the Zr2SnSiO8(100) surface in I-4m2 (3.4 Å film) was studied in DFT (PBE), where its CBM depth below vacuum equals 4.29 eV.
Within hybrid DFT (HSE06), the BAlP2(11-20) surface in R3m (8.8 Å film) is found to have a CBM depth below vacuum of 4.35 eV.
The (010) surface of ZnGeN2 in P21/c (6.4 Å film) was studied in DFT (PBEsol), where its CBM depth below vacuum equals 4.29 eV.
Within hybrid DFT (HSE06), the In2AlP2As(010) surface in Imm2 (12.4 Å film) is found to have a CBM depth below vacuum of 3.68 eV.
Within DFT (PBEsol), the (11-20) surface of NaNbO3 in R3c (8.2 Å film) is found to have a CBM depth below vacuum of 4.07 eV.
A neutral Te-site vacancy (VTe) (6-fold site) in a sheet of Sc2SeTe2 (35-atom cell) was studied in HSE03 (remark: doubtful), where its CBM depth below vacuum equals 4.44 eV.
A 2D sheet of Ge2SSe in P21/m (1 layer) was studied in HSE06@PBE, where its CBM depth below vacuum equals 3.10 eV.
Within HSE06@PBE, the Ca2NBr(11-20) surface in R-3m (3.7 Å film) is found to have a CBM depth below vacuum of 1.67 eV.
Within DFT (PBEsol), the (11-20) surface of Sn2CGe in R3m (7.8 Å film) is found to have a CBM depth below vacuum of 4.14 eV.
Within PBE+D3(BJ), a 2D sheet of Si3AsP2 is found to have a CBM depth below vacuum of 3.93 eV.
Within r2SCAN+D3(BJ), a 2D sheet of As in Cmce (5 layers) is found to have a CBM depth below vacuum of 4.22 eV.
Within DFT (PBEsol), the Cd2PCl(11-20) surface in P3m1 (8.6 Å film) is found to have a CBM depth below vacuum of 4.47 eV.
the wurtzite SiGe(11-20) surface (5.9 Å film, hydrogen-capped) was studied in HSE06@PBE, where its CBM depth below vacuum equals 2.60 eV.
the InGaAlAs3(11-20) surface in P3m1 (4.1 Å film) was studied in hybrid DFT (HSE06), where its CBM depth below vacuum equals 3.37 eV.
A 2D sheet of CdTeMoO6 in P-421m (2 layers) was studied in PBE+D3(BJ), where its CBM depth below vacuum equals 4.93 eV.
Within PBEsol+D3(BJ), a 2D sheet of Al4TeSeS2 (remark: doubtful) is found to have a CBM depth below vacuum of 3.98 eV.
the GeSiO4(010) surface in Cmmm (6.1 Å film) was studied in DFT (PBE), where its CBM depth below vacuum equals 5.81 eV.
Within r2SCAN+rVV10, the (110) surface of zinc-blende GaP in F-43m (15.6 Å film) is found to have a CBM depth below vacuum of 4.22 eV. Experimentally, it has an electron affinity of 3.74 eV ((110) face, photoemission ionisation energy less the band gap).
Within DFT (r2SCAN), the (001) surface of rock-salt YN in Fm-3m (7.4 Å film) is found to have a CBM depth below vacuum of 2.52 eV.
A 2D sheet of Ge2CO2 in I-4m2 (1 layer) was studied in PBE+D3(BJ), where its CBM depth below vacuum equals 5.89 eV.
the LiC(100) surface in Immm (7.3 Å film) was studied in DFT (r2SCAN), where its CBM depth below vacuum equals 2.39 eV.
Within hybrid DFT (HSE06), the 4H-SiC(10-10) surface (5.3 Å film, hydrogen-capped) is found to have a CBM depth below vacuum of 1.54 eV.
Within DFT (PBEsol), the (11-20) surface of SnGeSi in P3m1 (8.3 Å film, hydrogen-capped) is found to have a CBM depth below vacuum of 3.55 eV.
Within DFT (PBEsol), the (10-10) surface of Sc5AlN6 in P31m (5.4 Å film) is found to have a CBM depth below vacuum of 2.10 eV.